Computed values

## (100) Si₅CGe₄ surface in No. 44, thickness t = 5.6 Å
r2SCAN results
workfunction: 4.80 eV

## CsCl-type AlPd, neutral v_Pd defect, supercell of 32 atoms, under aluminum-rich conditions
AM05 results
remark: doubtful: it includes the strain energy of another functional's geometry
defect formation energy: 0.18 eV

## (110) RuCuAl₂ surface in No. 123, thickness t = 8.6 Å
PBEsol results
mean nearest-neighbor separation: 2.533 angstrom
height difference between the highest and lowest nuclei in the film: 6.539 angstrom
shortest nearest-neighbor distance: 2.482 angstrom

## Chevrel-phase LaMo₆S₈
vdW-DF-C09 results
remark: doubtful
average DOS within approximately ±0.4 eV of the Fermi level: 0.302 states/eV per atom

## PbGe in No. 216, neutral v_Pb defect, supercell of 32 atoms, under lead-rich conditions
r2SCAN results
remark: doubtful: it includes the strain energy of another functional's geometry
defect formation energy: 2.70 eV

## chalcopyrite CdGeAs2 in I-42d, B substituting for Ge, 1 in 8
PBE results
remark: doubtful: it includes the strain energy of another functional's geometry
substitution energy E_sub: 1.32 eV

## wurtzite SiC, Bi_Si defect, substituted fraction x = 1/18
WC results
remark: doubtful: the moment doesn't fit the electron count, so bands are partly filled on this k-mesh
calculated largest energy gap near the Fermi level: 1.650 eV
calculated E_gap (HOMO-LUMO): 0.000 eV
experimental value: undoped SiC (2H, P63mc): band gap = 3.2 eV

## ScBN2 in C2/m
PBE results
V/N: 9.3 A^3/atom

## ZrSiS in P4/nmm
r2SCAN results
length of lattice vector a: 3.548 angstrom
cell parameter along the c axis: 8.153 angstrom
experimental value: a = 3.545, c = 8.058 Å (tetragonal PbFCl type, single crystal, 293 K, single-crystal X-ray diffraction)

## (001) rock-salt SnTe surface, thickness t = 18.9 Å
HSE03 results
remark: doubtful: the step to a band edge, which was taken from another method's bands, may not hold here
calculated electronic band gap: 0.39 eV
experimental value: bulk SnTe (Fm-3m): band gap = 0.18 eV

## (001) TiSi2-type TiGe₂ surface, thickness t = 10.9 Å
vdW-DF-cx results
workfunction: 4.17 eV

## B20 MnSi in P213
PBEsol results
average DOS within approximately ±0.2 eV of the Fermi level: 0.680 states/eV per atom
spin polarization P close to the Fermi level: -37.10 %
largest on-site spin moment: 0.910 μ_B
experimental value: ordered moment = 0.4 μB (cubic B20, for Mn, 0 K)

## chalcopyrite ZnSnP₂, Au_Zn defect, substituted fraction x = 1/8
PBE+D3 results
calculated largest energy gap near the Fermi level: 0.721 eV
calculated E_gap (HOMO-LUMO): 0.000 eV
experimental value: undoped ZnSnP2 (chalcopyrite, I-42d): band gap = 1.45 eV

## SnGe3O8 in C2/m
PBEsol results
remark: doubtful
average high-frequency dielectric constant: 4.535
mean long-wavelength refractive index: 2.130

## ordered ZnSi₀.₅Ge₀.₅As₂ in No. 82
r2SCAN results
isotropic aggregate V_S: 3.033 km s⁻¹
θ_D from the mean sound velocity: 357.3 K

## MoW₂O₉ in No. 164
PBEsol results
remark: doubtful
hole effective mass (harmonic mean over directions): 1.692 m_e